| crystal | space group | case | measured | theory | remark | calculated band-gap energy [eV] |
|---|---|---|---|---|---|---|
| Be2CuGaSe4 | I-42m | - | - | HSE06 | - | 2.79 |
| Ag1 Te2 Zn1 | I-42d | - | - | HSE06 | - | 0.00 |
| Mo1 V1 | Fd-3m | (110) surface, slab thickness = 10.8 Å | - | mBEEF | - | 0.00 |
| Ca2Au6Sb | P-3m1 | (10-10) surface, 16.5 Å film | - | r2SCAN | - | 0.00 |
| strontium orthovanadate (Sr3V2O8) | C2 | (100) surface, slab thickness = 13.1 Å | bulk Sr3V2O8 (R-3m): band gap 3.75 eV (powder, UV-vis diffuse reflectance) | HSE06 | - | 4.71 |
| MgLaSn | P4/nmm | (100) surface, 9.2 Å film | - | PBEsol | - | 0.00 |
| As1 Ti2 | Pnma | (001) surface, slab thickness = 16.3 Å | - | HSE06 | - | 0.00 |
| cadmium silicon diphosphide (CdSiP2) | I-42d | (110) surface, slab thickness = 6.0 Å | bulk CdSiP2 (chalcopyrite, I-42d): band gap 2.3 eV | HSE06 | - | 1.23 |
| Au1 Pt2 | I4/mmm | (110) surface, slab thickness = 4.0 Å | - | r2SCAN+SOC | - | 0.00 |
| O4 V1 W1 | P-42_1m | (100) surface, slab thickness = 9.4 Å | - | PBEsol | doubtful: the cell isn't fully relaxed | 0.00 |
| Ba3Sr | Cmcm | (001) surface, 10.3 Å film | - | HSE12s | - | 0.00 |
| Fe3 Mn2 Ni3 | P4mm | - | - | r2SCAN | - | 0.00 |
| Ag1 Au1 Mg1 Sr1 | R3m | (11-20) surface, slab thickness = 14.0 Å | - | r2SCAN+SOC | - | 0.00 |
| Bi1 Sb1 Se2 Te1 | R3m | 2D slab, N = 2 layers | bulk Bi1 Sb1 Se2 Te1 (tetradymite solid solution, R-3m): band gap 0.3 eV (77 K, scanning tunneling spectroscopy) | HSE06@PBE | - | 1.12 |
| Cr5 Mo4 | I4/mmm | (110) surface, slab thickness = 12.6 Å | - | PBEsol | - | 0.00 |
| C8 Mo5 Nb2 Ta1 | Pm | - | - | HISS | - | 0.00 |